Calculated properties

Ti5Ge3N (P63/mcm) by r²SCAN -> lattice constant a 7.497 Å, lattice constant c 5.238 Å
Bi3InSb2Te9, Sn_Sb center (site 2 of 2) in a sheet, site fraction 1/4 by PBEsol -> lattice constant a 4.295 Å, lattice constant b 11.28 Å, height between the outermost atoms 7.483 Å, mean distance from the doped site to its 6 nearest neighbours 3.060 Å, change in area per atom -0.418 %
Ge4SiC (I-4m2) by r²SCAN -> lattice constant a 3.715 Å, lattice constant c 15.97 Å
Hf2TaS4Te2 (P3m1), Nb_Ta center, site fraction 1/4 by rVV10 -> lattice constant a 3.676 Å, lattice constant c 18.74 Å, mean distance from the doped site to its 3 nearest neighbours 2.551 Å, change in volume per atom 0.091 %
TbAg2Si2 (I4/mmm) by PBEsol -> lattice constant a 4.102 Å, lattice constant c 10.65 Å [measured: a = 4.13, c = 10.722 Å (diffraction)]
monoclinic Ba$_2$BiTaO$_6$, Al substitutional on Bi, substituted fraction x = 1/4 by r²SCAN -> lattice constant a 10.45 Å, lattice constant b 6.039 Å, lattice constant c 6.107 Å, mean distance from the doped site to its 6 nearest neighbours 2.137 Å, change in volume per atom -2.159 %
RbKAuP (Ama2), As_P center, site fraction 1/8 by r²SCAN -> lattice constant a 6.329 Å, lattice constant b 7.522 Å, lattice constant c 10.06 Å, mean distance from the doped site to its 2 nearest neighbours 2.509 Å, change in volume per atom 0.689 %
BaRhIrSn2 (P4/nmm) by r²SCAN -> lattice constant a 4.659 Å, lattice constant c 10.75 Å
LiFeO3 (R-3), Co_Fe center, site fraction 1/8 by r²SCAN -> lattice constant a 4.821 Å, lattice constant c 13.77 Å, mean distance from the doped site to its 6 nearest neighbours 1.833 Å, change in volume per atom -0.112 %
Ti3Cu2O (P4132) by r²SCAN -> lattice constant a 6.690 Å
PdNi3Ga3Al (R3) by r²SCAN -> lattice constant a 6.593 Å, lattice constant c 8.181 Å
Cs2KRhF6 (Fm-3m), Ba_K center, site fraction 1/4 by r²SCAN -> lattice constant a 9.130 Å, mean distance from the doped site to its 6 nearest neighbours 2.494 Å, change in volume per atom 2.300 %